Calculated properties

Rh3Ni3Ru2Al8 intermetallic (P4/mmm), P4/mmm atomic arrangement with 67% mixed pairs | DFT (PBEsol) | heat of formation -0.83 eV/atom
Pb3SeTe2 (P-3m1) | DFT (PBEsol) | computed lowest direct band-gap energy E_dir 0.504 eV
NaNbO3 (P4mm) | hybrid DFT (HSE06) | cell volume per atom 12.3 Å³ per atom; vs expt.: NaNbO3 (Pbcm): volume 11.88 Å³/atom (diffraction)
CoCdMgAs2O8 (P1), under biaxial strain of -0.8% in the (001) plane | DFT (PBEsol) | max. atomic spin moment ms 2.568 μB | strain energy per atom 0.982 meV/atom | average in-plane stress (tensile positive) -1.270 GPa
strontium tin oxide (SrSnO3) (Imma), (100) plane strained biaxially by +2%, remaining dimensions unchanged | mBJ | conduction-band effective mass 0.35 m_e
niobium cobalt silicide (NbCo3Si4) (R3) | HISS | computed E_gap 0.00 eV
yttrium bismuth oxide (Y2BiO2) (I4/mmm), ε_[100] = +2.4%, uniaxial | DFT (r2SCAN) (remark: doubtful) | strain energy per atom 2.161 meV/atom
C8O4S2 (Pnnm) | r2SCAN+D4 | lowest ω_opt(Γ) (< 0 if imaginary) 33.40 cm⁻¹ | direction-averaged optical dielectric constant 3.451 | orientationally averaged refractive index in the long-wavelength limit 1.858
Co2PtPd intermetallic (P4/mmm), moments aligned ferromagnetically | LDA (VWN) | magnetic moment 1.09 μB per atom
As3SeS2Cl3 (P1), P1 atomic arrangement with 33% mixed pairs | r2SCAN+D3(BJ) | heat of formation -0.38 eV/atom
Eu2MgZnAl6 intermetallic (C222), (100) plane strained biaxially by +3%, remaining dimensions unchanged | DFT (PBEsol) | average nearest-neighbour interatomic distance 2.773 Å | distance from zinc to the closest atom in its first coordination shell 2.638 Å | longest Zn–neighbour distance in the first coordination sphere 2.638 Å
C40 TiSi2 (P6222) | DFT (r2SCAN) | cell volume per atom 14.0 Å³ per atom; vs expt.: TiSi2 (Fddd): volume 14.14 Å³/atom (diffraction)